Simulation summary

Calculations on an arsenic atom occupying an antimony lattice site in pyrargyrite silver thioantimonite (1 out of 6) with GGA-PBEsol (remark: doubtful: it includes the strain energy of another functional's geometry) yield a substitution energy of 0.24 eV.
Calculations on PtCu<sub>3</sub> (Pm-3m) with PET-OMat-S (machine-learned potential) yield a Hill-averaged shear modulus G<sub>H</sub> of 62.56 GPa, an E<sub>VRH</sub> of 167.6 GPa, a stiffness matrix element C11 of 220.2 GPa, a stiffness matrix element C12 of 150.9 GPa and a stiffness matrix element C44 of 92.93 GPa.
Calculations on ordered In<sub>0.25</sub>Ga<sub>0.75</sub>P (Cm) with MACE-MPA-0 (machine-learned potential) yield a cell volume per atom of 22.3 Å³ per atom.
Calculations on the (010) surface of AlBN<sub>2</sub> (Cm) (6.7 Å slab) with r²SCAN yield a mean nearest-neighbour distance of 1.545 Å, a film thickness measured between the outermost atomic centers of 5.583 Å and a minimum interatomic distance of 1.325 Å.
With MEAM (force field), we obtain for the (10-10) surface of hcp Pt (P63/mmc) (9.6 Å film) a surface energy γ of 1.54 J/m². Experimentally, Pt (Fm-3m) has a mean surface energy of 2.28 J/m² (polycrystal).
With GGA-PBEsol, we obtain for Hg4Zn2Se2STe3 (Pm) an alloy formation enthalpy from the Pm parent compounds Hg<sub>4</sub>Zn<sub>2</sub>Se<sub>3</sub>Te<sub>3</sub> and Hg<sub>4</sub>Zn<sub>2</sub>S<sub>3</sub>Te<sub>3</sub> of -0.253 meV atom⁻¹.
Calculations on the (0001) surface of quartz-type germanium dioxide (7.5 Å slab) with HSE06@PBE yield an electron affinity χ of 4.80 eV.
Calculations on S substituting for Te in Sb3TeSe2 (P-3m1) (1 in 8) with LDA yield a calculated occupied-unoccupied gap of 0.075 eV.
Calculations on magnesium metagermanate ilmenite with GGA-PBE yield a calculated band-gap energy of 4.30 eV. As measured, MgGeO3 (Pbca) has an optical gap of 5.68 eV (polycrystal, 295 K, diffuse reflectance).
Calculations on HfW<sub>3</sub>Al<sub>2</sub>C<sub>2</sub> (P3m1) with LDA yield an electronic density of states near the Fermi level (within about 0.4 eV) of 0.428 states/eV per atom.
With r²SCAN, we obtain for HfZr<sub>2</sub>Ti<sub>3</sub>N<sub>6</sub> (C2/m) a minimum interatomic distance of 2.181 Å.
Calculations on Cd substituting for Na (3-fold site) in Na2S (Pnma) (1 in 16) with revPBE (remark: doubtful) yield a cell spin magnetic moment of 0.925 Bohr magnetons.
Calculations on Bi4SSe5 (Pm) with PBE+D3(BJ) yield an enthalpy of formation of -0.40 eV per atom.
Calculations on a two-dimensional crystal of BiSb<sub>3</sub>Te<sub>6</sub> (Pm) (number of layers: 2) with HSE yield an electron affinity χ of 4.25 eV.
With PET-OMAD-S (machine-learned potential), we obtain for the (100) surface of rutile WO2 (P42/mnm) (7.5 Å film) a surface energy γ of 1.67 J/m².
Calculations on Ca<sub>2</sub>P (R-3m) with GGA-PBE yield an electronic density of states near the Fermi level (within about 0.2 eV) of 0.601 states/eV per atom and an average band velocity magnitude at E<sub>F</sub> of 3.011 10⁵ m/s.
Calculations on the (110) surface of rock-salt SrSe (Fm-3m) (8.8 Å film) with GGA-PBEsol yield an electron affinity χ of 2.25 eV. In experiments on SrSe (Fm-3m), the electron affinity is 1.77 eV (temperature dependence of conductivity and thermionic emission).
With SevenNet-l3i5 (machine-learned potential), we obtain for the (010) surface of PtZnGa<sub>2</sub>Al<sub>2</sub> (R3m) (8.4 Å slab) a surface energy γ of 0.89 J/m².
Calculations on Ca<sub>4</sub>Li<sub>5</sub>Al<sub>3</sub> (P2/m) with r2SCAN+D3(BJ) (remark: doubtful) yield an alloy formation enthalpy from the Fd-3m parent compounds CaAl<sub>2</sub> and CaLi<sub>2</sub> of -4.883 meV atom⁻¹.
Calculations on the (10-10) surface of MnBi (P63/mmc) (7.5 Å film) with WC yield an electronic density of states near the Fermi level (within about 0.2 eV) of 0.487 states/eV per atom, a degree of spin polarisation around E<sub>F</sub> of -15.56 % and a largest local spin magnetic moment μ<sub>spin</sub> of 3.760 Bohr magnetons.
Calculations on the (11-20) surface of MgO2 (R-3m) (4.8 Å film) with r²SCAN yield an ionisation energy of 4.44 eV.
With LDA, we obtain for the (100) surface of MoGeSi (Pmn2<sub>1</sub>) (6.8 Å slab) an electronic density of states near the Fermi level (within about 0.2 eV) of 0.390 states/eV per atom.
Calculations on Cu substituting for Ni in TiNiSn (I-4m2) (under +0.75% of biaxial strain in the (001) plane, 1 in 8) with GGA-PBE yield a substitution energy of 1.14 eV.
Calculations on the neutral tungsten vacancy (next to 4 Ge and 6 Si) in W<sub>3</sub>Ge<sub>2</sub>Si<sub>4</sub> (Fmm2) (27 atoms per supercell, pure elements as reference) with PET-OMAD-S (machine-learned potential) yield an E<sub>form</sub> of 2.68 eV.
Calculations on ordered In<sub>0.25</sub>Ga<sub>0.75</sub>P<sub>0.5</sub>As<sub>0.5</sub> (Fmm2) with GGA-PBEsol yield an alloy formation enthalpy from the P-4m2 parent compounds In<sub>2</sub>PAs and Ga<sub>2</sub>PAs of 8.709 meV atom⁻¹.
Calculations on the (100) surface of Co<sub>3</sub>Pd (Imm2) (3.9 Å slab) with GGA-PBE yield a work function Φ of 4.29 eV.
Calculations on ordered NaAgSe<sub>0.5</sub>S<sub>0.5</sub> (P4mm) with LDA yield a cell volume per atom of 19.2 Å³ per atom.
With GGA-PBE, we obtain for the (11-20) surface of CuPt-ordered InGaSb2 (R3m) (9.1 Å film) a mean nearest-neighbour distance of 2.726 Å, a film thickness measured between the outermost atomic centers of 7.719 Å and a minimum interatomic distance of 2.672 Å.
Calculations on the (001) surface of Hf<sub>2</sub>ZrC<sub>3</sub> (Immm) (14.7 Å slab) with GGA-PBEsol yield a mean nearest-neighbour distance of 2.263 Å, a film thickness measured between the outermost atomic centers of 13.02 Å and a minimum interatomic distance of 2.171 Å.
Calculations on a substitutional nitrogen atom in carbon (Fd-3m) (1 out of 54) with r²SCAN (remark: doubtful: it includes the strain energy of another functional's geometry) yield a substitution energy of 4.58 eV.
Calculations on the neutral yttrium vacancy (site 3 of 3) in Y<sub>3</sub>Sc<sub>2</sub>InP<sub>6</sub> (P3m1) (48 atoms per supercell, pure elements as reference) with PET-MAD-S 1.6 (machine-learned potential) yield an E<sub>form</sub> of 6.25 eV.
Calculations on the (11-20) surface of ordered MgS<sub>0.8</sub>Se<sub>0.2</sub> (R3m) (6.0 Å slab) with GGA-PBEsol yield an electron affinity χ of 3.12 eV.